r²SCAN+U predicts that a substitutionally disordered alloy of CaV0.25Zr0.75O3 (Pnma, orthorhombic) has an atomic volume of 12.4 Å³ per atom.
r²SCAN gives rhombohedral Be16MnTc2 (R3m, rhombohedral) an atomic volume of 8.6 Å³ per atom.
r²SCAN+rVV10 gives AgMg2InSe4 (I-42m) an atomic volume of 26.8 Å³ per atom.
r²SCAN predicts that tetragonal BaCuFSe (P4/nmm, tetragonal) has an atomic volume of 20.4 Å³ per atom.
r²SCAN+U predicts that A-site-ordered perovskite Cu3Mn4O12Y (Im-3, cubic) has an atomic volume of 9.6 Å³ per atom. Measurements on Cu3Mn4O12Y (Im-3) find a volume of 9.54 Å³/atom (diffraction).
r²SCAN+U predicts that a substitutionally disordered alloy of (Fe0.75In0.25)2O3 (R-3c, rhombohedral) has an atomic volume of 10.8 Å³ per atom.
r²SCAN+U predicts that a random alloy of Gd0.5Dy0.5VO3 (Pnma) (remark: One of its two starts of the spins gave no result, and may have been far lower, so its energies are only upper limits) has an atomic volume of 11.3 Å³ per atom.
r²SCAN gives a substitutionally disordered alloy of Ir0.492Ag0.508 (Fm-3m, cubic) an atomic volume of 15.6 Å³ per atom.
r²SCAN+rVV10 predicts that a substitutionally disordered alloy of Hg0.733Ge0.267Te (F-43m, cubic) (remark: The cell didn't keep the structure that is given, since its atoms moved up to 1.0 Å from their sites and it was strained by 5%, so its values are those of a distorted form) has an atomic volume of 33.5 Å³ per atom.
r²SCAN+rVV10 predicts that rhombohedral Br2FNp (R3m, rhombohedral) has an atomic volume of 25.9 Å³ per atom.
r²SCAN+rVV10 gives alpha-Bi2O5Se an atomic volume of 15.7 Å³ per atom. Experiment gives it a volume of 15.91 Å³/atom (293 K, diffraction).
r²SCAN predicts that a substitutionally disordered alloy of SrHf0.875Zr0.125O3 (I4/mcm, tetragonal) (remark: The cell didn't keep the structure that is given, since the atoms of one kind of site moved 0.35 Å together, so its values are those of a distorted form) has an atomic volume of 13.7 Å³ per atom.